Calculated properties

Formula  Symmetry  Case  Functional  Calculated band gap [eV]  experiment
Li2InAlS4  I-4  -  DFT-PBEsol  2.87  -
tetragonal Ge2Si  I4/mcm  -  LDA (VWN)  0.00  -
BaAlZn2  Fm-3m  -  HSE12s  0.00  -
trigonal ordered Mg0.5Zn0.5RhGa  P-3m1  -  PBEsol+DMFT  0.00  -
Li2MgH4  I4/mmm  -  DFT (LDA)  2.03  -
hexagonal AgAlS2  P6_3/mmc  -  evGW@r2SCAN  3.05  AgAlS2 (chalcopyrite, I-42d): band gap = 3.13 eV
GaBP2  P3m1  -  DFT-HSE06  1.08  -
rhombohedral VMo2N3  R32  -  revTPSS  0.00  -
tetragonal GaSb2O4Br  P4/mmm  -  DFT-r2SCAN  1.68  -
monoclinic BaSr2LaO4  Cm  -  DFT-HSE06  0.00  -
rock-salt SrO  Fm-3m  at 12 GPa  HSE06@PBE  4.95  SrO (NaCl type, Fm-3m) at ambient pressure: band gap = 6.0 eV (approximate)
trigonal MoSiGe  P3_212  P = 6 GPa  WC  0.00  -
In2TeS4  C2/m  -2.25% biaxial strain in the (001) plane, other dimensions held  RS-DDH  1.87  -
monoclinic CaMg3H4P4  P2  -  r2SCANh  2.52  -
trigonal Ti3STe5  P3m1  -  HISS  0.00  -
monoclinic BiTaO4  P2/c  -  evGW0@r2SCAN  3.99  BiTaO4 (P-1): band gap = 2.77 eV (powder, UV-visible diffuse reflectance)
Cu2InAlS4  I-42m  -4.5% uniaxial strain along [001]  HISS  2.36  -
rhombohedral NaAsTe2  R-3m  -  vdW-DF-cx  0.79  -
orthorhombic Pb3O4  Pbam  uniaxial [010] strain of +4.5%  DFT (LDA)  0.94  Pb3O4 (P42/mbc): band gap = 2.1 eV (n-type)
tetragonal YTiPt  P4/nmm  lattice parameters set to YScPt values  DFT-HSE06  0.00  -
tetragonal ordered Cd0.5Hg0.5S  I-42d  +1.5% biaxial (100) strain at constant perpendicular cell length  DFT-HSE06  1.13  -
tetragonal Fe3RuCu2Al6  I4mm  -  DFT-PBEsol  0.00  -
rhombohedral Cu3Si2  R-3m  -  r2SCAN+SOC  0.00  -
rhombohedral Zr3Nb3Ir2  R32  -  DFT-HSE06  0.00  -
cubic ScNiAs  F-43m  -  r2SCAN0  1.42  -
monoclinic CoAs2  P2_1/c  uniaxial [010] strain of +0.5%  DFT-HSE06  0.27  unstrained CoAs2 (P21/c): band gap = 0.35 eV (thermal gap, approximate)
tetragonal La3AuZn2  P4/mmm  -  HSE12  0.00  -
trigonal ZrTiSnS6  P3m1  uniaxial [11-20] strain of +1%  TPSSh  1.09  -
tetragonal TlInTe2  I4/mcm  -  DFT (LDA)  0.50  band gap = 0.86 eV (indirect)
tetragonal LaCoGe3  I4mm  -  LAK  0.00  band gap = 0 eV (a metal, no gap)
rock-salt PbSe  Fm-3m  -  rMS-RPBEl  0.52  band gap = 0.27 eV (halite)
LiCuGa2Se2S2  C2  -  DD-RSH-CAM  3.15  -